{"compound": "Ba3O9SnTi2", "space_group": "P4/mmm", "system": "+1% biaxial strain in the (100) plane", "method": "PBE0+D3(BJ)-ATM", "theoretical lowest direct band-gap energy E_dir [eV]": 4.066}
{"compound": "AsClMg2", "space_group": "P3m1", "system": "+1.2% biaxial strain in the (0001) plane", "method": "GW (G0W0@LDA)", "theoretical lowest direct band-gap energy E_dir [eV]": 2.046}
{"compound": "AlAs", "system": "sheet", "method": "HSE06@PBE", "theoretical lowest direct band-gap energy E_dir [eV]": 3.076}
{"compound": "ordered Al0.25Ga0.75N", "space_group": "P3m1", "system": "-2.25% uniaxial strain along [11-20], other dimensions held", "method": "HSE06@PBE", "theoretical lowest direct band-gap energy E_dir [eV]": 3.711, "lab value": "Al0.25Ga0.75N (alloy, P63mc): band gap = 3.95 eV (film, 106 nm, 300 K, spectroscopic ellipsometry)"}
{"compound": "Al2GaIn3N6", "space_group": "Cm", "system": "+2% biaxial strain in the (100) plane", "method": "PBE+D3", "theoretical lowest direct band-gap energy E_dir [eV]": 0.798}
{"compound": "NaO6YZr2", "space_group": "Amm2", "method": "DFT-LDA", "theoretical lowest direct band-gap energy E_dir [eV]": 3.693}
{"compound": "ordered W0.25Mo0.75S0.75Te1.25", "space_group": "Pm", "method": "DFT (r2SCAN)", "theoretical lowest direct band-gap energy E_dir [eV]": 1.036}
{"compound": "Al2PAs", "space_group": "R3m", "method": "DFT-LDA", "theoretical lowest direct band-gap energy E_dir [eV]": 2.093}